DFT results

Compound & Symmetry & Case & Theory & Remark & Result & observed \\
\hline
orthorhombic GaAl$_{2}$As$_{3}$ (gallium aluminum arsenide) & Imm2 & 1 GPa & DFT (r2SCAN) & - & average volume per atom 22.5 Å^3/atom & - \\
RbPN2 & Fd-3m & - & DFT (r2SCAN) & - & average volume per atom 13.1 Å^3/atom & - \\
orthorhombic TaW intermetallic & Pmm2 & - & MS-PBEl & - & calculated band gap 0.00 eV & - \\
orthorhombic Rh$_{5}$Mg intermetallic & Cmmm & - & PET-OMAD-S (machine-learned potential) & - & softest optical mode frequency at q = 0 (negative if unstable) 142.5 cm⁻¹ & - \\
tetragonal Tl$_{2}$CdF$_{4}$ (thallium cadmium fluoride) & I4/mmm & - & DFT (r2SCAN) & - & volumetric mass density 7.478 g/cm³; mean distance to the closest neighbouring atom 2.319 angstrom; unit-cell parameter a 4.402 angstrom; unit cell dimension c 13.69 angstrom; average nearest-neighbor distance at the 6-coordinate Cd site 2.208 angstrom & - \\
tetragonal CdCu$_{2}$GeTe$_{4}$ & I$\bar{4}$2m & - & PET-OMat-S+D3(BJ) (machine-learned potential) & - & softest optical mode frequency at q = 0 (negative if unstable) 31.13 cm⁻¹; mean phonon thermal conductivity κ$_{ph}$ at a temperature of 300 K 3.129 W m⁻¹ K⁻¹; in-plane (⊥ c) lattice thermal conductivity at 300 K 3.453 W m⁻¹ K⁻¹; lattice contribution to the c-axis thermal conductivity at 300 K 2.482 W m⁻¹ K⁻¹; mean phonon thermal conductivity κ$_{ph}$ at 300 K, excluding phonon-isotope scattering 3.166 W m⁻¹ K⁻¹ & - \\
trigonal Pd$_{2}$AgGa$_{2}$ intermetallic & P$\bar{3}$m1 & - & PET-OMat-S (machine-learned potential) & without LO-TO splitting & top zone-centre optical mode 207 cm⁻¹ & - \\
tetragonal Hf$_{4}$Cr intermetallic & I4/m & cell parameters taken from Hf$_{4}$W & DFT (r2SCAN) & - & calculated band gap 0.00 eV & - \\
rhombohedral LiLuSSe & R$\bar{3}$m & - & DFT (r2SCAN) & - & average volume per atom 21.3 Å^3/atom & - \\
CaSnAs2 & I-42d & - & DFT (r2SCAN) & - & enthalpy of formation -0.62 eV atom⁻¹ & - \\
cubic Sr$_{2}$OsH$_{6}$ (strontium osmium hydride) & Fm$\bar{3}$m & - & r²SCAN+D3(BJ)-ATM & - & average volume per atom 12.1 Å^3/atom & - \\
cubic TaPtCu$_{4}$ intermetallic & F$\bar{4}$3m & - & HISS & - & average volume per atom 12.8 Å^3/atom & - \\
rhombohedral GaAl$_{3}$P$_{2}$Bi$_{2}$ & R3m & - & SevenNet-0 (machine-learned potential) & - & bulk elastic modulus 45 GPa & - \\
chalcopyrite MgGeP$_{2}$ & - & uniaxially strained by +1.6% along [001] & DFT (PBEsol) & without LO-TO splitting & top zone-centre optical mode 380 cm⁻¹ & - \\
chalcopyrite GaAgSe$_{2}$ & I$\bar{4}$2d & uniaxially strained by +2.4% along [110] & DD-r²SCANH & - & calculated band gap 1.56 eV & unstrained GaAgSe2 (I-42d): band gap 1.83 eV \\
orthorhombic HfGe (hafnium germanide) & Pnma & - & AM05 & - & enthalpy of formation -0.73 eV atom⁻¹ & - \\
Si & Ia-3 & - & Stillinger-Weber (force field) & - & average volume per atom 17.9 Å^3/atom & volume 18.26 Å³/atom (diffraction) \\
TaNb4 & I4/mmm & - & DFT (r2SCAN) & - & basal-plane resistivity due to electron-phonon scattering at 300 K 21.70 μΩ cm; e-ph resistivity at 300 K (I ∥ c) 24.09 μΩ cm; total EPC strength λ 1.426; conduction-electron mean free path at 300 K 2.225 nm & Nb0.8Ta0.2 (alloy, Im-3m): electron–phonon coupling constant 0.77 (by McMillan's formula, McMillan formula with mu*=0.13) \\
tetragonal Ba$_{5}$In intermetallic & P4/mmm & (100)-plane biaxial strain: +2.4% & r²SCAN+SOC & - & DOS within ~0.2 eV of E$_{F}$ 1.431 states/eV per atom; E(ε) − E(0) 4.859 meV atom⁻¹; average in-plane stress (tensile positive) 0.574 GPa & - \\
tetragonal InAg$_{2}$BS$_{4}$ & I$\bar{4}$ & - & sX-LDA & - & calculated E$_{g}$ (direct) 2.179 eV & - \\
monoclinic Sc$_{3}$AsS$_{2}$Se$_{4}$ & Cm & uniaxially strained by +0.75% along [010] & r²SCAN+D3(BJ) & - & E(ε) − E(0) 0.418 meV atom⁻¹; axial stress under uniaxial loading (tensile positive) 0.786 GPa & - \\
Au3PSe4 & I-42m & - & hybrid DFT (HSE06) & - & average volume per atom 24.5 Å^3/atom & - \\
monoclinic InAlSi$_{2}$S$_{6}$ & Cm & uniaxial [100] strain of +2.4%, laterally clamped & r²SCAN+D3(BJ) & - & mean distance to the closest neighbouring atom 2.220 angstrom; minimum first-shell distance around In 2.653 angstrom; maximum first-shell In–neighbour separation r$_{max}$ 3.031 angstrom & - \\
tetragonal TiSi$_{2}$C$_{3}$ & I$\bar{4}$m2 & uniaxially strained by +0.75% along [001] & PBEsol on HSE06 bands + SOC & doubtful & μ$_{h}$ (300 K, directional average) 283.6 cm2/V·s; longitudinal hole mobility μ$_{h}$ (along the stress, T = 300 K) 361.4 cm2/V·s; 300 K mobility of holes averaged over directions perpendicular to the stress 244.7 cm2/V·s & - \\